BiCoC₃O₃ (I4₁/amd) / r2SCAN+rVV10 / formation energy from the elements -0.60 eV/atom
indium(II) selenide (R3m) / HSE06+D3 / formation energy from the elements -0.60 eV/atom [lab value: formation enthalpy = -118 kJ/mol (at 298 K)]
ErRh₄Ge₆ (erbium rhodium germanide) (I4̄2m) / r²SCAN / formation energy from the elements -0.60 eV/atom
Cd2PbAs4 (Pnma) / r²SCAN / formation energy from the elements -0.09 eV/atom
niobium monophosphide (P6̄m2) / r2SCAN+rVV10 / formation energy from the elements -1.11 eV/atom
L10 PdAg / r²SCAN / formation energy from the elements -0.06 eV/atom
BaNi₁₂B₆ (barium nickel boride) (R3̄m) / r²SCAN / formation energy from the elements -0.32 eV/atom
BaLaGa₃O₇ (barium lanthanum gallium oxide) (Cmm2) / r²SCAN / formation energy from the elements -2.66 eV/atom